Simulation summary

MgCdS2 (P-4m2) by DFT-LDA → calculated minimum direct band gap 2.020 eV
antifluorite Li₂Te (Fm-3m), under uniaxial strain of +2.4% in the [111] direction, other dimensions fixed by GGA-PBEsol → calculated minimum direct band gap 2.985 eV
ScAlN₂ (P4/nmm), +2.4% (001) biaxial strain by GGA-PBE → calculated minimum direct band gap 0.265 eV
wurtzite GaN (P6₃mc), -0.75% (0001) biaxial strain by HSE06@PBE → calculated minimum direct band gap 3.247 eV [experimental value: unstrained GaN (P63mc): band gap = 3.44 eV (direct)]
CdZnS₂ (P-4m2), lattice fixed to that of CdZnSe₂ by GGA-PBEsol → calculated minimum direct band gap 0.956 eV
NaInO2 (R-3m), +2.4% biaxial strain in the (0001) plane by GGA-PBEsol → calculated minimum direct band gap 1.967 eV [experimental value: unstrained NaInO2 (R-3m): band gap = 3.9 eV (powder)]
zinc-blende InP, at 6 gigapascals by GW (G₀W₀@PBE) → calculated minimum direct band gap 1.681 eV [experimental value: InP (sphalerite, F-43m) at ambient pressure: band gap = 1.35 eV (at Γ)]
B₆P (R-3m), under biaxial strain of +2.4% in the (0001) plane, other dimensions fixed by HSE06@PBE → calculated minimum direct band gap 3.396 eV
hexagonal Na3Sb (P63/mmc), +1% biaxial strain in the (0001) plane by PBE0@PBE → calculated minimum direct band gap 1.563 eV [experimental value: Na3Sb (hexagonal, Na3As type, P63/mmc): band gap = 1.1 eV (n-type)]
hexagonal La₂O₂S, at 8 gigapascals by HSE06@PBE → calculated minimum direct band gap 5.002 eV
MgZnO₂ (P4/mmm), under biaxial strain of +2.4% in the (001) plane, other dimensions fixed by GGA-PBEsol → calculated minimum direct band gap 2.475 eV [experimental value: MgZnO2 (alloy, P63mc): band gap = 4.5 eV (film)]
zinc-blende GaSb (F-43m), at 2 gigapascals by WC → calculated minimum direct band gap 0.226 eV [experimental value: GaSb (zinc blende, F-43m) at ambient pressure: band gap = 0.81 eV (0 K, temperature-dependent photoluminescence)]
HfNiGe (F-43m), -3.6% biaxial strain in the (001) plane, other dimensions held by HSE03 → calculated minimum direct band gap 1.334 eV
sinoite (Si₂N₂O) by GW (G₀W₀@PBE) → calculated minimum direct band gap 7.075 eV
MgZnSe₂ (P3m1) by MS2 → calculated minimum direct band gap 2.103 eV
zinc-blende AlP, under uniaxial strain of +2% in the [111] direction, other dimensions fixed by B3LYP → calculated minimum direct band gap 4.354 eV [experimental value: unstrained AlP (zincblende, F-43m): smallest direct gap = 3.62 eV (298 K)]